Benchmark for Th(SO4)(TeO3) (P21/c)

Volume. Calculations give 14.61 Å³/atom with DFT-r2SCAN and 13.68 Å³/atom with r2SCAN+rVV10. Measurements give 13.85 Å³/atom (100 K, diffraction) and 14.48 Å³/atom (293 K, diffraction).